We ran AFQMC on cohesion (with the RPA's size correction) on MgPt3O6 (magnesium platinum oxide) (Cmmm) and found that its auxiliary-field QMC cohesive energy E_coh is 4.68 eV/atom and its fraction of the cohesive energy due to electron correlation is 59 %.
We ran r2SCAN on the (10-12) surface plane of Ti2NbC3 (titanium niobium carbide) (P-3m1) and found that its WF is 3.93 eV.
When the (010) surface of Na2CN2 (C2/m) is calculated with r2SCAN, the IP is 4.58 eV.
When Li3Sc(BO3)2 (P2_1/c) is calculated with r2SCAN, the density is 2.65 g/cm^3, the signed distance to the hull of all other phases (positive above) is -5 meV atom⁻¹ and the atomisation energy per atom is 5.98 eV/atom.
When Mg2Al2S5 (magnesium aluminum sulfide) (P-3m1) is calculated with r2SCAN+rVV10, the B0 is 47 GPa.
When Y2WO6 (P212121) is measured, the volume is 12.98 Å³/atom (diffraction). We ran r2SCAN on Y2WO6 (yttrium tungsten oxide) (I-42m) and found that its volume is 14.3 Å³ per atom.
We ran r2SCAN on K2HgSe2 (potassium mercury selenide) (I4/mmm) and found that its E_f is -1.01 eV/atom.
In the lab, BaO (Fm-3m) shows a cohesive energy of 983 kJ/mol, or 5.09 eV per atom (298 K, standard enthalpy of atomisation). When rock-salt BaO (Fm-3m) is calculated with AFQMC on cohesion (with the RPA's size correction), the auxiliary-field QMC cohesive energy E_coh is 5.11 eV/atom and the fraction of the cohesive energy due to electron correlation is 40.2 %.
When the (010) surface plane of double perovskite NiMnSc2O6 is calculated with r2SCAN+U, the surface formation energy is 1.73 J m-2.
We ran r2SCAN+U on Fe5Cr(PO4)6 (C2/m) and found that its B0 is 114 GPa.
We ran r2SCAN on NbNiAs2 (niobium nickel arsenide) (Pnma) and found that its density is 8.11 g/cm^3, its signed distance to the hull of all other phases (positive above) is 0 meV atom⁻¹, its atomisation energy per atom is 4.75 eV/atom and its DOS at the Fermi level is 0.38 per eV per atom.
When cubic perovskite SrNiO3 is calculated with r2SCAN, the E_f is -1.74 eV/atom.
When the (100) surface of ZnBeSi2N4 (Pc) is calculated with r2SCAN, the surface formation energy is 2.31 J m-2.
When ordered Hf0.75Ti0.25N (R-3m) is calculated with PBEsol, the density is 12.17 g/cm^3, the signed distance to the hull of all other phases (positive above) is 33 meV atom⁻¹ and the DOS at the Fermi level is 0.32 per eV per atom.
We ran r2SCAN+DMFT at 600 K with a fixed double counting on Fe5B3 (iron boride) (I4/mcm) and found that its magnetic-ion PDOS normalized to the total DOS at the poorer DMFT gap edge (0 when the gap is absent or determined by a wide band) is 0.00 %.
When Sr2MgP2 (Cmc21) is calculated with r2SCAN+rVV10, the E_f is -1.24 eV/atom.
When the (331) surface plane of LiTl2InF6 (lithium thallium indium fluoride) (Fm-3m) is calculated with r2SCAN, the surface formation energy is 0.35 J m-2.
When intermetallic Er2RuIr3 (P6_3/mmc) is calculated with r2SCAN (remark: 4f moments left out), the magnetic moment is 0.00 μB/atom.
When the (11-22) surface plane of Hf5Ge3 (hafnium germanide) (P6_3/mcm) is calculated with PBEsol, the surface formation energy is 1.98 J m-2.
We ran HSE06 on CaGeTe2 (Pm) and found that its computed VBM–CBM gap is 1.34 eV.
We ran r2SCAN+U on Cu2NiSiO5 (C2/m) and found that its E_f is -1.65 eV/atom.
When intermetallic AcNiGa3 (I4mm) is calculated with r2SCAN, the modulus of rigidity (G) is 44 GPa and the modulus of elasticity is 113 GPa.
We ran r2SCAN+U on ZnMnFe4O8 (zinc manganese iron oxide) (F-43m) and found that its net magnetic moment per magnetic atom with unconstrained spin directions is 3.00 Bohr magnetons.
When the (10-11) surface plane of intermetallic TaAg2 (P6/mmm) is calculated with r2SCAN, the WF is 4.38 eV.